Within BLYP, zinc-blende ZnS in F-43m (+3% biaxial strain in the (001) plane, other dimensions held) (remark: without LO-TO splitting) is found to have a highest-frequency Γ mode without LO–TO splitting of 217 1/cm. Experiment gives unstrained ZnS (F-43m) a highest zone-centre phonon of 277 cm⁻¹ (Raman scattering at room temperature). rocksalt lithium chloride in Fm$\bar{3}$m, cubic (+2% equibiaxial strain in (001)) was studied in PBE+D3(BJ) (remark: without LO-TO splitting), where its highest-frequency Γ mode without LO–TO splitting equals 261 1/cm. When LiCl (Fm-3m) is measured, the highest zone-centre phonon is 201 cm⁻¹ (film, far-infrared transmission). CuPt-ordered In$_{2}$PAs was studied in PBE (remark: without LO-TO splitting), where its highest-frequency Γ mode without LO–TO splitting equals 289 1/cm. Pb2SeTe in R3m was studied in r²SCAN+rVV10 (remark: without LO-TO splitting), where its highest-frequency Γ mode without LO–TO splitting equals 163 1/cm. Within MACE-MPA-0 (machine-learned potential), BaNbIr6Si4 in P6/mmm (remark: without LO-TO splitting) is found to have a highest-frequency Γ mode without LO–TO splitting of 429 1/cm. rhombohedral Pb$_{2}$HfTiO$_{6}$ in R3m, rhombohedral was studied in PBEsol (remark: without LO-TO splitting), where its highest-frequency Γ mode without LO–TO splitting equals 802 1/cm. Within PET-OMAD-S (machine-learned potential), LuScIn2N4 in Cm (remark: without LO-TO splitting) is found to have a highest-frequency Γ mode without LO–TO splitting of 557 1/cm. Within PBE, tetragonal La$_{2}$O$_{2}$Te (lanthanum oxytelluride) in I4/mmm, tetragonal (remark: without LO-TO splitting) is found to have a highest-frequency Γ mode without LO–TO splitting of 405 1/cm. rhombohedral ScGaN$_{2}$ in R$\bar{3}$m, rhombohedral (constrained to the ScInN$_{2}$ lattice) was studied in PBEsol (remark: without LO-TO splitting), where its highest-frequency Γ mode without LO–TO splitting equals 526 1/cm. LiInB2C2 in P-3m1 was studied in PET-OMat-S (machine-learned potential) (remark: without LO-TO splitting), where its highest-frequency Γ mode without LO–TO splitting equals 944 1/cm. rhombohedral MgB$_{2}$TiO$_{6}$ in R$\bar{3}$, rhombohedral was studied in SevenNet-0 (machine-learned potential) (remark: without LO-TO splitting), where its highest-frequency Γ mode without LO–TO splitting equals 1156 1/cm. Within SevenNet-l3i5 (machine-learned potential), orthorhombic Hf$_{3}$NbO$_{8}$ in Pmm2, orthorhombic (remark: without LO-TO splitting) is found to have a highest-frequency Γ mode without LO–TO splitting of 680 1/cm. Within PET-OMat-S (machine-learned potential), LaHg2 in P6/mmm (-3% biaxial strain in the (0001) plane, other dimensions held) (remark: without LO-TO splitting) is found to have a highest-frequency Γ mode without LO–TO splitting of 130 1/cm. Within PBE, FeB-type TiSi in Pnma (+3% uniaxial strain along [001], other dimensions held) (remark: without LO-TO splitting) is found to have a highest-frequency Γ mode without LO–TO splitting of 432 1/cm. Within PBEsol, tetragonal NiAuSi$_{4}$ in P4/mmm, tetragonal (remark: without LO-TO splitting) is found to have a highest-frequency Γ mode without LO–TO splitting of 350 1/cm. Within PBEsol, rhombohedral InAlO$_{3}$ in R3m, rhombohedral (-1% equibiaxial strain in (11$\bar{2}$0)) (remark: without LO-TO splitting) is found to have a highest-frequency Γ mode without LO–TO splitting of 663 1/cm. Within PBEsol, tetragonal MgZnO$_{2}$ in P4/mmm, tetragonal (uniaxial strain ∥ [110]: -1.5%) (remark: without LO-TO splitting) is found to have a highest-frequency Γ mode without LO–TO splitting of 491 1/cm. cubic Mn$_{3}$RhN in Pm$\bar{3}$m, cubic (pressurized to 12 GPa) was studied in PBE+rVV10L (remark: without LO-TO splitting), where its highest-frequency Γ mode without LO–TO splitting equals 650 1/cm. TaSe2 in P63/mmc (on the lattice of TaS2) was studied in PBE+D3(BJ) (remark: without LO-TO splitting), where its highest-frequency Γ mode without LO–TO splitting equals 305 1/cm. Within PET-OMat-S (machine-learned potential), K2Hg3Sn2S8 in C2 (remark: without LO-TO splitting) is found to have a highest-frequency Γ mode without LO–TO splitting of 351 1/cm. anti-NiAs-type niobium nitride (+0.8% equibiaxial strain in (0001)) was studied in PBE (remark: without LO-TO splitting), where its highest-frequency Γ mode without LO–TO splitting equals 632 1/cm. orthorhombic Co$_{3}$Ag in Pmmm, orthorhombic was studied in MACE-MPA-0 (machine-learned potential) (remark: without LO-TO splitting), where its highest-frequency Γ mode without LO–TO splitting equals 208 1/cm. Within PW91, cubic AuPd$_{3}$ in Pm$\bar{3}$m, cubic (constrained to the AuCu$_{3}$ lattice) (remark: without LO-TO splitting) is found to have a highest-frequency Γ mode without LO–TO splitting of 292 1/cm. Within PBEsol, CdI2-type rhodium ditelluride ((0001)-plane biaxial strain: +2.4%, cell clamped out of plane) (remark: without LO-TO splitting) is found to have a highest-frequency Γ mode without LO–TO splitting of 187 1/cm. rhombohedral Nb$_{2}$IrNiSi$_{2}$ in R$\bar{3}$m, rhombohedral was studied in MACE-MPA-0 (machine-learned potential) (remark: without LO-TO splitting), where its highest-frequency Γ mode without LO–TO splitting equals 243 1/cm. tetragonal MgCl$_{2}$ (magnesium chloride) in P4$_{2}$/mnm, tetragonal was studied in PBE (remark: without LO-TO splitting), where its highest-frequency Γ mode without LO–TO splitting equals 308 1/cm. Within PBE, trigonal Al$_{2}$NP in P3m1, trigonal (remark: doubtful: the k-mesh, or the interpolation on it, may be too coarse; without LO-TO splitting) is found to have a highest-frequency Γ mode without LO–TO splitting of 633 1/cm. Within r2SCAN, monoclinic SbNbO$_{4}$ in P2$_{1}$/c, monoclinic (initialized in the P21/c phase) (remark: without LO-TO splitting) is found to have a highest-frequency Γ mode without LO–TO splitting of 893 1/cm. Within PBEsol, tetragonal Sc$_{3}$InN$_{4}$ in P4/mmm, tetragonal (uniaxial strain ∥ [100]: +2%) (remark: without LO-TO splitting) is found to have a highest-frequency Γ mode without LO–TO splitting of 619 1/cm. ZnSiN2 in P-6m2 was studied in r²SCAN+D3(BJ) (remark: without LO-TO splitting), where its highest-frequency Γ mode without LO–TO splitting equals 634 1/cm. Within PBEsol, rhombohedral AgYO$_{2}$ in R$\bar{3}$m, rhombohedral (remark: without LO-TO splitting) is found to have a highest-frequency Γ mode without LO–TO splitting of 458 1/cm. R8 Si in R-3 (+0.5% uniaxial strain along [0001]) was studied in PBE (remark: without LO-TO splitting), where its highest-frequency Γ mode without LO–TO splitting equals 469 1/cm. As measured, unstrained Si (diamond cubic, Fd-3m) has a highest zone-centre phonon of 520 cm⁻¹ (single crystal, micro-Raman).